Compound, Space group, Case, Functional, Remark, Result, observed
o-HfO2, "Pca21, No. 29", "(001) biaxial strain, ε = +1.5%", HSE06, -, theoretical smallest valence-to-conduction band gap at the same k-point 6.221 eV, "unstrained HfO2 (monoclinic, P21/c): smallest direct gap 5.61 eV (powder, 300 K, diffuse reflectance)"
C3Ge4Si, "P3m1, No. 156", -, PBE, -, average DOS within approximately ±0.2 eV of the Fermi level 0.209 states/eV per atom, -
GaBi, F-43m, on the lattice of GaSb, PBE, doubtful, average DOS within approximately ±0.2 eV of the Fermi level 0.056 states/eV per atom, -
beta-quartz GeO2, P6222, -, PBE+D3(BJ), -, volume 16.6 A^3/atom, GeO2 (P42/mnm): volume 9.23 Å³/atom (diffraction)